Calculated properties

V4Rh5Zn in P4/mmm, #123 by r2SCAN => volume 13.6 A^3/atom
C4H14Na2O9S4 in Pc by r2SCAN+rVV10 => volume 10.2 A^3/atom; vs measured: volume = 10.60 Å³/atom (150 K, diffraction)
MnPtSi in Pnma by r2SCAN => volume 14.5 A^3/atom
FeCoPt2 in P4/mmm, #123 by r2SCAN => volume 13.7 A^3/atom
Na2Al2Si3O10·3H2O in Cc, #9 by r2SCAN => volume 11.1 A^3/atom
LaSbO in C2/m, #12 by r2SCAN => volume 23.8 A^3/atom
Yb2PdGe6 in Amm2, #38 by r2SCAN => volume 20.1 A^3/atom; vs measured: Yb2PdGe6 (Cmce): volume = 19.70 Å³/atom (293 K, diffraction)
Mg3MnN3 in Cmcm, #63 by r2SCAN => volume 11.5 A^3/atom
CuPd3F9 in Cc, #9 by r2SCAN => volume 14.7 A^3/atom
Zn2In3Ga7 in P2/m by r2SCAN => volume 20.3 A^3/atom
Na2Ni2PtO6 in C2/m by r2SCAN+U => volume 11.2 A^3/atom
Mg2Pd4Pt2P in I4/mmm, #139 by r2SCAN => volume 16.0 A^3/atom
Sc4Pd2In5 in P2/m, #10 by r2SCAN => volume 21.3 A^3/atom
CaBeTeO5 in C2/c, #15 by r2SCAN => volume 11.3 A^3/atom
MoFeGe in F-43m, #216 by r2SCAN => volume 14.5 A^3/atom
Ca4CeN4 in C2/m, #12 by r2SCAN => volume 17.8 A^3/atom
Cu3Mo4O12 in R-3, #148 by r2SCAN+U => volume 11.0 A^3/atom
KPu4S8 in C2/m, #12 by r2SCAN+rVV10 => volume 32.3 A^3/atom
PdPt2Ag in R-3m, #166 by r2SCAN => volume 15.6 A^3/atom
Ta4CoAs in P4/mcc, #124 by r2SCAN => volume 16.1 A^3/atom
Ta4AuC2As in P-6m2, #187 by r2SCAN => volume 14.5 A^3/atom
La4Pd12Sn in Im-3m, #229 by r2SCAN => volume 19.4 A^3/atom
BaSrCu4Si2 in P-6m2, #187 by r2SCAN => volume 20.4 A^3/atom
LiBa4Tl3 in R-3m, #166 by r2SCAN => volume 39.6 A^3/atom
Mg3In4Ga in I4/mmm by r2SCAN => volume 22.5 A^3/atom
Sr7CaMn5Ti3O24 in Cm, #8 by r2SCAN+U => volume 11.3 A^3/atom
Pb10O4(BO3)3I3 in Cc, #9 by r2SCAN => volume 20.6 A^3/atom; vs measured: volume = 19.82 Å³/atom (100 K, diffraction)
SbClF3 in Pm, #6 by r2SCAN+rVV10 => volume 18.6 A^3/atom
Sr2Pt4CuSb3 in P-4m2, #115 by r2SCAN => volume 22.1 A^3/atom
Fe4Al13 in C2/m by r2SCAN => volume 14.1 A^3/atom
MoMnSi in P-62m, #189 by r2SCAN => volume 13.5 A^3/atom
K5V2S6 in C2/c, #15 by r2SCAN+rVV10 => volume 28.9 A^3/atom